Computed values

[HSE06] erbium(III) chloride in C2/m, no. 12 (remark: 4f levels left out): computed band gap = 6.26 eV
[r2SCAN+rVV10] Tl2TiO3 in Pnma, no. 62: computed band gap = 2.37 eV
[DD-RSH-CAM with spin-orbit coupling] LiSbO2 in P2_1/c, no. 14: computed band gap = 4.67 eV
[r²SCAN] YTc2 in C2/c: computed band gap = 0.00 eV
[HSE06] Mg2SnSiN4 in I-42m, no. 121: computed band gap = 2.67 eV
[HSE06] ZnWMoO6 in P4_2nm, no. 102: computed band gap = 1.84 eV
[r²SCAN] lithium fluoride: computed band gap = 10.33 eV [expt.: band gap = 14.2 eV (single crystal, direct)]
[HSE06] In3Se4 in C2/m, no. 12: computed band gap = 1.12 eV [expt.: In3Se4 (phase not stated): optical gap = 0.55 eV (approximate, self-doped n-type)]
[r²SCAN] NaGa4Al7O16 in P63/mmc: computed band gap = 3.74 eV
[r²SCAN] Zn6Mn5Ge3N14 in P3, no. 143: computed band gap = 0.00 eV
[HSE06] MgSeO4 in Imma: computed band gap = 5.24 eV
[PBEsol] Na6Zn5Mo11N22 in P3m1: computed band gap = 0.00 eV
[HSEsol] LaAl3Si3 in R-3: computed band gap = 0.00 eV
[HSE06] HgGa2SiAs4 in I-42m, no. 121: computed band gap = 1.00 eV
[r²SCAN] Zr4TiSnO12 in P2_1, no. 4: computed band gap = 3.00 eV
[HSE06] Ca3Tm12H4O12F14 in P-3m1, no. 164 (remark: 4f levels left out): computed band gap = 2.42 eV
[HSE06] CuAu2VTe4 in P-42m, no. 111: computed band gap = 0.79 eV
[DD-r2SCANH with spin-orbit coupling] LiLaAlSbO6 in P312: computed band gap = 6.89 eV
[DD-r2SCANH with spin-orbit coupling] CuZn2AlTe4 in I-4, no. 82: computed band gap = 2.00 eV
[r2SCAN0] HoLuF6 in Fm-3m, no. 225 (remark: 4f levels left out): computed band gap = 10.36 eV
[r²SCAN] LaScGaN3 in Cc: computed band gap = 2.45 eV
[HSE06] HgZn2Se3 in I-4m2: computed band gap = 1.31 eV
[PBEsol] LiFeP in P4/nmm, no. 129: computed band gap = 0.00 eV
[HSE06] KSmO2 in P6_3/mmc, no. 194 (remark: 4f levels left out): computed band gap = 5.40 eV
[HSE06] SrCr2O4 in Pnma, no. 62: computed band gap = 4.51 eV
[r²SCAN] nickel monosulfide in Fm-3m, no. 225: computed band gap = 0.00 eV [expt.: NiS (hexagonal NiAs-type, low-temperature phase, P63/mmc): band gap = 0.15 eV (single crystal, optical reflectivity)]
[r²SCAN] AgCuHgGaS4 in I-4, no. 82: computed band gap = 0.00 eV
[DD-r2SCANH] Be5CO5 in Cm, no. 8: computed band gap = 1.93 eV
[HSE06] HgCd2ZnSb4 in P2_1, no. 4: computed band gap = 0.30 eV
[r²SCAN] Cs5BiMo4O16 in C2/c: computed band gap = 4.02 eV
[HSE06] NiPtS2Br2 in R-3m, no. 166: computed band gap = 2.29 eV
[HSE06] Ca3AgHgN3 in I4mm: computed band gap = 0.00 eV